At the Tersoff (force field) level, SiGe in R-3m (-1% uniaxial strain along [11-20]) (remark: without LO-TO splitting) shows a highest phonon wavenumber at q = 0 (without LO–TO splitting) of 504 cm-1. When Si0.5Ge0.5 (diamond-type random alloy, Fd-3m) is measured, the highest zone-centre phonon is 490 cm⁻¹ (film, 300 K, Raman scattering). At the rigid-ion Morse (force field) level, t-ZrO<sub>2</sub> (remark: doubtful: the result may have an error that comes from the set-up or the analysis; without LO-TO splitting) shows a highest phonon wavenumber at q = 0 (without LO–TO splitting) of 914 cm-1. In the lab, ZrO2 (P42/nmc) shows a highest zone-centre phonon of 648 cm⁻¹ (tetragonal, powder, Raman spectroscopy). According to PET-OMat-S (machine-learned potential), tetragonal VGaSr<sub>2</sub>N<sub>4</sub> in P4mm, No. 99 (remark: without LO-TO splitting) has a highest phonon wavenumber at q = 0 (without LO–TO splitting) of 867 cm-1. At the PET-OMAD-S (machine-learned potential) level, tetragonal VTaN in P4/nmm, No. 129 (remark: without LO-TO splitting) shows a highest phonon wavenumber at q = 0 (without LO–TO splitting) of 575 cm-1. At the PET-MAD-S 1.6 (machine-learned potential) level, trigonal B<sub>2</sub>NP in P3m1, No. 156 (+2% biaxial strain in the (11-20) plane, other dimensions held) (remark: without LO-TO splitting) shows a highest phonon wavenumber at q = 0 (without LO–TO splitting) of 952 cm-1. At the LDA level, tetragonal TaLuO<sub>4</sub> in P-4m2, No. 115 (remark: without LO-TO splitting) shows a highest phonon wavenumber at q = 0 (without LO–TO splitting) of 691 cm-1. According to PET-OMat-S (machine-learned potential), tetragonal BAlP<sub>2</sub> in P-4m2, No. 115 (+1.5% shear strain between [110] and [001]) (remark: without LO-TO splitting) has a highest phonon wavenumber at q = 0 (without LO–TO splitting) of 669 cm-1. According to LDA, trigonal HgCdS<sub>2</sub> in P3m1, No. 156 (-0.75% biaxial strain in the (0001) plane) (remark: without LO-TO splitting) has a highest phonon wavenumber at q = 0 (without LO–TO splitting) of 314 cm-1. According to PBEsol, anatase (TiO<sub>2</sub>) (remark: without LO-TO splitting) has a highest phonon wavenumber at q = 0 (without LO–TO splitting) of 620 cm-1. Experiment gives it a highest zone-centre phonon of 639 cm⁻¹ (anatase, powder, Raman). According to LDA, tetragonal HgBr<sub>2</sub> in P4<sub>2</sub>/nmc, No. 137 (remark: without LO-TO splitting) has a highest phonon wavenumber at q = 0 (without LO–TO splitting) of 169 cm-1. At the r2SCAN level, cubic perovskite CdCsF3 (remark: without LO-TO splitting) shows a highest phonon wavenumber at q = 0 (without LO–TO splitting) of 386 cm-1. At the PBE level, hexagonal YBe<sub>2</sub>N<sub>2</sub>Cl in P-6m2, No. 187 (remark: without LO-TO splitting) shows a highest phonon wavenumber at q = 0 (without LO–TO splitting) of 801 cm-1. According to MACE-MPA-0 (machine-learned potential), cubic TaBiBa<sub>2</sub>S<sub>6</sub> in Fm-3m, No. 225 (remark: without LO-TO splitting) has a highest phonon wavenumber at q = 0 (without LO–TO splitting) of 399 cm-1. At the PET-OMat-S (machine-learned potential) level, orthorhombic TaHfSi in Pnma, No. 62 (remark: without LO-TO splitting) shows a highest phonon wavenumber at q = 0 (without LO–TO splitting) of 390 cm-1. According to PET-OMAD-S (machine-learned potential), cubic SnGe in F-43m, No. 216 (+3% biaxial strain in the (001) plane) (remark: without LO-TO splitting) has a highest phonon wavenumber at q = 0 (without LO–TO splitting) of 220 cm-1. At the PW91 level, Na2Te in Fm-3m (+1.6% uniaxial strain along [111]) (remark: without LO-TO splitting) shows a highest phonon wavenumber at q = 0 (without LO–TO splitting) of 156 cm-1.